DFT results

Zn₄PdSr in F4̄3m, no. 216 was studied in PBEsol, where its volume equals 16.6 Å³/atom.
LaLi₃As₂ in P3̄m1, no. 164 was studied in HSE06, where its volume equals 19.0 Å³/atom.
Within r2SCAN+SOC, In₂Zn₂LaBa in P3̄m1, no. 164 is found to have a volume of 28.7 Å³/atom.
Within r2SCAN, titanite-type CaGe₂O₅ in C2/c, no. 15 (-2% (001) biaxial strain) is found to have a volume of 11.1 Å³/atom. Experiment gives unstrained CaGe2O5 (P1) a volume of 11.28 Å³/atom (diffraction).
W3MoS2Se6 in P3m1 was studied in r2SCAN+D3(BJ), where its volume equals 19.8 Å³/atom.
Cd₂K₂OSe₂ in C2/m, no. 12 was studied in LDA, where its volume equals 23.5 Å³/atom.
Within PBEsol, AlScN₂ in P4/nmm, no. 129 (at 3 gigapascals) is found to have a volume of 9.8 Å³/atom.
Within r2SCAN, MoW₂Ta₃ in P4/mmm, no. 123 is found to have a volume of 16.7 Å³/atom.
NiIrV in P6₃/mmc, no. 194 was studied in r2SCAN, where its volume equals 12.5 Å³/atom.
LaIr2 in Fd-3m was studied in r2SCAN, where its volume equals 19.0 Å³/atom. Experimentally, LaIr2 (Fd-3m) has a volume of 18.92 Å³/atom (diffraction).
Within SCAN+rVV10, Ga₂Mg₆N in Fm3̄m, no. 225 is found to have a volume of 17.4 Å³/atom.
Pt₂TaAl in Pmm2, no. 25 was studied in PBEsol, where its volume equals 15.4 Å³/atom.
SrPd2In in P63/mmc (+1% uniaxial strain along [11-20]) was studied in PBEsol, where its volume equals 23.0 Å³/atom.
Within BEEF-vdW, NbMoSi in P-62m is found to have a volume of 15.5 Å³/atom.
Zr2PtS4Se2 in P3m1 was studied in rVV10, where its volume equals 22.8 Å³/atom.
Within r2SCAN+D3(BJ), Zr3C2As in P63/mmc is found to have a volume of 15.1 Å³/atom.
TeO₂ in C2, no. 5 was studied in PBEsol, where its volume equals 14.9 Å³/atom. When TeO2 (P41212) is measured, the volume is 14.66 Å³/atom (diffraction).
Within r2SCAN, PtCu in Cmcm is found to have a volume of 13.5 Å³/atom.
Within r2SCAN-L, In2AlN3 in P-3m1 (at 9 GPa) is found to have a volume of 10.8 Å³/atom.
Hg₃BeS₂Se₂ in Fmm2, no. 42 was studied in TM, where its volume equals 23.8 Å³/atom.
CuPt₆Sc in P4/mmm, no. 123 was studied in BEEF-vdW, where its volume equals 15.7 Å³/atom.
Within AM05, Pt₂Si in I4/mmm, no. 139 (+2% [001] uniaxial strain) is found to have a volume of 15.3 Å³/atom. In experiments on unstrained Pt2Si (I4/mmm), the volume is 15.49 Å³/atom (diffraction).
Within HSE06, Y₄AsP₂Se in P2/m, no. 10 (-1.5% (001) biaxial strain) is found to have a volume of 22.9 Å³/atom.
Within HISS, hexagonal Pd2Ge in P-62m is found to have a volume of 14.8 Å³/atom.
Within PBEsol, Sn₃HfO₈ in P2/m, no. 10 is found to have a volume of 12.3 Å³/atom.
Within vdW-DF3-opt2, Au₂CsF₃ in Immm, no. 71 is found to have a volume of 20.3 Å³/atom.
Within PBEsol, BiCa₂K₂As in P4mm, no. 99 (+0.75% (001) biaxial strain) is found to have a volume of 36.3 Å³/atom.
Within PBEsol, Cu4Ni in C2/m (remark: doubtful: it relaxed to a cell whose proportions differ from the given one's by over 8%) is found to have a volume of 11.1 Å³/atom.
InTi₂Sb₃ in P4̄m2, no. 115 was studied in PBEsol, where its volume equals 21.2 Å³/atom.
Within PBEsol+D3, Ba₃Sb₂O₈ in R3̄m, no. 166 (-2.4% (0001) biaxial strain) is found to have a volume of 16.4 Å³/atom.
half-Heusler TiIrSb in F-43m (-2.4% uniaxial strain along [110]) was studied in PET-OMAD-S+D3(BJ) (machine-learned potential), where its volume equals 18.3 Å³/atom.
Within PBEsol, W₂InScN₆ in Pm, no. 6 (-3% (100) biaxial strain) is found to have a volume of 13.7 Å³/atom.